DFT results

formula; symmetry; functional; remark; result; experimental value
1T-platinum disulfide; P-3m1, No. 164; HSE06+D3; -; volume 18.5 Å³/atom; volume = 18.26 Å³/atom (diffraction)
Rb2HgTe; Fm-3m, No. 225; r2SCAN; -; frequency of the lowest Γ-point optical mode (negative values denote imaginary frequencies) 36.15 1/cm; -
WRuIr2; Amm2; TM; doubtful: it includes the strain energy of another functional's geometry; E_f -0.32 eV atom⁻¹; -
chalcopyrite cadmium silicon arsenide; -; PET-OMAD-S (machine-learned potential); -; "Hill shear modulus 31.25 GPa; isotropic Young's modulus in the Voigt–Reuss–Hill (VRH) scheme 80.83 GPa; C11 96.34 GPa; C12 51.98 GPa; C13 51.07 GPa; C33 86.51 GPa"; -